First-principles data

Calculations on 3R-S₂W (under +2.4% shear between [112̄0] and [11̄00]) with r2SCAN+D3(BJ) (remark: without LO-TO splitting) yield a top optical phonon of 439 cm-1. Measurements on S2W (P63/mmc) find a highest zone-centre phonon of 438 cm⁻¹ (at 300 K, by infrared reflectance, on a pressed pellet).
With SG4, we obtain for orthorhombic AlAuSSe [I2₁2₁2₁] a hole mass (harmonic mean over directions) of 0.815 m_e.
Calculations on Ta2Ti2CN3 [Pm] with PBEsol yield a volume of 10.3 Å³/atom.
With r2SCAN, we obtain for trigonal GeO₆SrTe [P312] a volume of 13.5 Å³/atom. Measurements on GeO6SrTe (P312) find a volume of 13.34 Å³/atom (diffraction).
Calculations on D022 Ga₃Nb (+0.8% [001] uniaxial strain) with r2SCAN (remark: doubtful) yield a resistivity from phonons at 300 K (in the basal plane) of 25.12 μΩ cm, a resistivity from phonons at 300 K (along c) of 25.80 μΩ cm, an electron-phonon coupling constant λ of 0.113 and an electrons' mean free path at 300 K of 27.92 nm.
Calculations on tetragonal Fe₂MnNZn [P4/mmm] with LDA (remark: doubtful: it includes the strain energy of another functional's geometry) yield an energy of formation of -0.22 eV/atom.
Calculations on tetragonal Hf₄W [I4/m] with GAM yield a volume of 21.1 Å³/atom.
Calculations on rhombohedral B₂O₆SiZn [R3̄] with HSE06 yield a calculated smallest direct gap of 7.292 eV.
With r2SCAN, we obtain for Pb6SiO8 [F-43m] a density of 7.705 g/cm³, a mean distance to the nearest neighbour of 1.999 Å, a lattice constant a of 10.64 Å and a mean distance from Pb to its 2 nearest neighbours of 2.173 Å.
Calculations on monoclinic CO₂ [C2] ((001)-plane biaxial strain: -3%) with HSE06 yield a calculated smallest direct gap of 10.29 eV.
With HSE06, we obtain for BaAgSn [Imm2] a density of states within about 0.2 eV of the Fermi level of 0.208 states/eV per atom.
Calculations on tetragonal Cd₂SeTe [P4̄m2] (-2.25% [001] uniaxial strain) with LDA yield an energy relative to the unstrained cell of 1.218 meV/atom and a uniaxial stress, positive in tension of -0.559 GPa.
Calculations on monoclinic Al₃As₂InN₂ [Cm] with PBEsol yield a lowest optical phonon at the zone centre (negative if imaginary) of 31.32 cm⁻¹.
With PBEsol, we obtain for triclinic CdO₅PbZr [P1̄] a lowest optical phonon at the zone centre (negative if imaginary) of 56.68 cm⁻¹.
With PET-OMat-S (machine-learned potential), we obtain for hexagonal Cd₃La₂Zn [P6̄m2] a shear modulus (Hill average) of 19.87 GPa, a Young's modulus (Hill average) of 52.00 GPa, a highest zone-centre vibration of the computed cell of 142.4 cm⁻¹, an energy of mixing from LaCd2 and LaZn2 in the P6/mmm structure of 19.26 meV/atom, a Poisson's ratio (Hill average) of 0.308 and a longitudinal speed of sound in a polycrystal of 3.176 km/s.
Calculations on KSe [Immm] with evGW@r2SCAN yield a calculated smallest direct gap of 4.292 eV.
With SOGGA, we obtain for monoclinic C₄Ge₃Si [Pm] an energy of formation of 0.74 eV/atom.
Calculations on hexagonal Al₂Rh₃Y [P6/mmm] with BEEF-vdW (remark: without LO-TO splitting) yield a top optical phonon of 406 cm-1.
With LDA, we obtain for monoclinic BBrClI [P2₁/m] (under 3 GPa pressure) a lowest optical phonon at the zone centre (negative if imaginary) of 42.14 cm⁻¹.
With PET-OMAD-S (machine-learned potential), we obtain for tetragonal GeS₄Sn [I4̄] ((100)-plane biaxial strain: +4.5%) a lowest optical phonon at the zone centre (negative if imaginary) of 64.65 cm⁻¹.
With LAK, we obtain for orthorhombic AuMg₃Zn₂ [Amm2] a density of states within about 0.4 eV of the Fermi level of 0.222 states/eV per atom.
Calculations on stishovite (SiO2) [P42/mnm] with HSE06+BSE yield a refractive index at 589 nm with excitons of 1.851. As measured, it has a refractive index of 1.81 (stishovite, single value).
With PBEsol, we obtain for Hg2SSe [I41/amd] (at 2 GPa) a lowest optical phonon at the zone centre (negative if imaginary) of 41.20 cm⁻¹.
With PBEsol, we obtain for rhombohedral AsB₄N₂P [R3m] a bulk modulus of 206 GPa.